Simulation summary

Sn2MnTe4 (C2/m), (100) surface, 20.3 Å film | HSE12 | highest spin moment of any atom 4.415 μ_B
CuCoS2 (R-3m) | DFT (r2SCAN) | volume per atom 16.0 Å³ per atom
KNaPdSe2 (Cmc21) | hybrid DFT (HSE06) (remark: doubtful: it includes the strain energy of another functional's geometry) | formation energy per atom -1.00 eV per atom
PdAuNiSn2 (P3m1) | DFT (LDA) | mean density of states in a window of roughly ±0.2 eV centred on EF 0.392 states/eV per atom
Ga4AlP4As (I-4m2), neutral Al-on-As antisite, 50-atom cell | hybrid DFT (HSE06) | calculated max. energy gap near EF 0.853 eV | calculated E_LUMO − E_HOMO 0.532 eV | total spin moment ms of the cell 2 μ_B | highest spin moment of any atom 0.282 μ_B
HgAl2SeTe3 (P1), neutral point defect Se(Te) (site 1 of 3), 35-atom supercell | hybrid DFT (HSE06) | calculated max. energy gap near EF 1.915 eV | calculated E_LUMO − E_HOMO 1.915 eV
LiFeCl4(100) surface (I-4), 5.6 Å thick film | DFT-PBEsol | highest spin moment of any atom 3.665 μ_B
Pd3NiSi4 (Pm), point defect Zn(Si) (site 2 of 4), 1/16 substitution | MACE-MPA-0 (machine-learned potential) | substitutional energy 0.22 eV
HfTi5NbN7 (Imm2) | PET-OMAD-S (machine-learned potential) | G_Hill 144.4 GPa | VRH Young's modulus 366.8 GPa | νH 0.270
CdZn3Te4 (P1), Al substituting for Cd, 1 in 4 | PET-OMat-S+D3(BJ) (machine-learned potential) | substitutional energy 0.36 eV
HfZr2Zn3(110) surface (P4/mmm), 4.6 Å thick film | DFT-PBEsol | mean density of states in a window of roughly ±0.2 eV centred on EF 1.431 states/eV per atom
InNiBi(110) surface (F-43m), 4.5 Å thick film | PBEsol+DMFT | max. long-lived d moment (PM state) 0.050 μ_B | largest equal-time local magnetic moment of any d shell 0.948 μ_B | mass enhancement factor 1.199
HfTiNi2 (R-3m) | r²SCAN+rVV10 | volume per atom 14.8 Å³ per atom
Tl2Cu2GeTe4 (Fmm2), neutral point defect Tl(Te) (site 2 of 2), pure-element reservoirs, 36-atom supercell | SOGGA (remark: doubtful: it includes the strain energy of another functional's geometry) | formation enthalpy 0.96 eV
Sr2YAsO6 (R-3), point defect Si(As), 1/4 substitution | hybrid DFT (HSE06) (remark: doubtful: it includes the strain energy of another functional's geometry) | substitutional energy -1.57 eV
Al2Ti2GeO9 (C2/m), point defect P(O) (site 3 of 7), 1/18 substitution | DFT (LDA) (remark: doubtful: the moment doesn't fit the electron count, so bands are partly filled on this k-mesh) | total spin moment ms of the cell 0.500 μ_B | highest spin moment of any atom 0.398 μ_B
α-caesium perrhenate(001) surface (I41/amd), 11.0 Å thick film | HSE06@PBE | ionization potential 8.55 eV
RbAgS3, (001) thin film, thickness ≈ 10 Å, indices referred to the ordered cell, Se substituted for the outermost S | hybrid DFT (HSE06) | ionization potential 5.20 eV
CaSr3Pd (Fmm2) | DFT (r2SCAN) | mean density of states in a window of roughly ±0.4 eV centred on EF 0.681 states/eV per atom
ordered Hf2In0.5Ga0.5N (P-6m2), point defect As(N), 1/8 substitution | OFR2 | mean density of states in a window of roughly ±0.4 eV centred on EF 0.341 states/eV per atom
HfTaNb4N6 (P-6m2), point defect C(N) (next to 3 Nb and 3 Ta), 1/24 substitution | DFT (r2SCAN) | mean density of states in a window of roughly ±0.4 eV centred on EF 0.261 states/eV per atom
In3PAs2 (P21), point defect Sn(In) (site 2 of 3), 1/12 substitution | hybrid DFT (HSE06) | calculated max. energy gap near EF 0.337 eV | calculated E_LUMO − E_HOMO 0.000 eV [measured: undoped In3PAs2 (alloy, F-43m): band gap 0.7 eV (0 K, transmission edge and photoluminescence)]
chalcopyrite silver aluminum disulfide, point defect Hg(Al), 1/8 substitution | DFT-PBEsol (remark: doubtful: the moment doesn't fit the electron count, so bands are partly filled on this k-mesh) | total spin moment ms of the cell 0.532 μ_B | highest spin moment of any atom 0.036 μ_B
Ce4Pd8CuPtGa6 (I-42m) | DFT (r2SCAN) (remark: doubtful: it includes the strain energy of another functional's geometry) | formation energy per atom -0.76 eV per atom